First-principles data

calcite CaCO3 (space group R-3c, no. 167), at 8 GPa; PBEsol; cell volume per atom 11 Å^3/atom [measured: CaCO3 (R-3c) at ambient pressure: volume 12.25 Å³/atom (295 K, diffraction)]
orthorhombic La2Rh2Sb (space group Immm, no. 71); optB88-vdW; cell volume per atom 24 Å^3/atom
trigonal Nb2WTiC4 (space group P3m1, no. 156); PET-OMat-S (machine-learned potential); cell volume per atom 11 Å^3/atom
cubic BaMoO3, -2% [111] uniaxial strain; PET-OMAD-S (machine-learned potential); cell volume per atom 13 Å^3/atom
orthorhombic CdTiRuIr (space group Imm2, no. 44); PBEsol; cell volume per atom 15 Å^3/atom
GaSeF (space group R3m), at 6 GPa; vdW-DF-cx; cell volume per atom 19 Å^3/atom
trigonal HfZr2S2Se4 (space group P3m1, no. 156), at 1.5 GPa; r2SCAN+D3(BJ); cell volume per atom 23 Å^3/atom
monoclinic Mg2Cd3SeS4 (space group Cm, no. 8); PET-OMat-S (machine-learned potential); cell volume per atom 26 Å^3/atom
tetragonal SrAl2Te4 (space group I422, no. 97); PET-OMAD-S (machine-learned potential); cell volume per atom 32 Å^3/atom
rhombohedral In6BAs7 (space group R3m, no. 160); PBEsol; cell volume per atom 26 Å^3/atom
orthorhombic Mo4Pt3Ag (space group Cmm2, no. 35); PET-OMat-S (machine-learned potential); cell volume per atom 16 Å^3/atom
tetragonal Rb2CaCl2I2 (space group I4/mmm, no. 139), at 3 GPa; LAK; cell volume per atom 34 Å^3/atom